Computed values

Formula  Symmetry  Case  Functional  Remark  Volume [Å³ per atom]  measured
Al1 Li1 P3 Ta1  Ama2  -  MACE-MPA-0 (machine-learned potential)  -  20.2  -
Hg2 S3 Se1 Zn2  P3m1  -  BLYP  -  25.9  -
Ge9 Sn1  Imm2  2 GPa  DFT (PBEsol)  -  23.3  -
Pt1 S2 Se2 W1  C2/m  2 GPa  r2SCAN+rVV10  -  19.6  -
Mo3 Re1 S8  Pmm2  -1% isotropic strain within the (010) plane  PBE+D3(BJ)  -  16.9  -
Fe6 Ga6 Nd1  Immm  -  DFT (PBE)  -  14.5  -
rutile germania  -  +1% isotropic strain within the (001) plane  rigid-ion Morse (force field)  -  9.5  unstrained GeO2 (P42/mnm): volume 9.26 Å³/atom (diffraction)
Co1 Ge2 Ni1 Si2  R-3m  -  DFT-LDA  -  13.5  -
chalcopyrite AGSe  I-42d  -2.4% isotropic strain within the (001) plane  DFT (PBE)  -  25.4  unstrained AgGaSe2 (I-42d): volume 24.26 Å³/atom (diffraction)
As2 Sb2 Zn4 Zr1  P4/mmm  +1.5% isotropic strain within the (001) plane  r2SCAN meta-GGA  -  23.0  -
Ag1 Ir1  Cmmm  -  DFT (PBEsol)  -  15.3  -
In1 O6 Tl1 Zr2  Amm2  -  DFT (PBEsol)  -  19.9  -
cubic perovskite SZO  -  6 GPa  PET-OMat-S (machine-learned potential)  -  14.0  SrZrO3 (Pnma) at ambient pressure: volume 13.79 Å³/atom (diffraction)
TaNbC2  P-6  +1.5% biaxial strain in the (0001) plane  DFT-LDA  -  12.0  -
cubic NaTaO3  Pm-3m  at 8 GPa  DFT-LDA  -  11.6  NaTaO3 (Pm-3m) at ambient pressure: volume 12.15 Å³/atom (diffraction)
NiO  I-4m2  -  DFT (PBEsol)  not the ground state; doubtful: it relaxed to a cell whose proportions differ from the given one's by over 8%  10.3  NiO (Fm-3m): volume 9.11 Å³/atom (diffraction)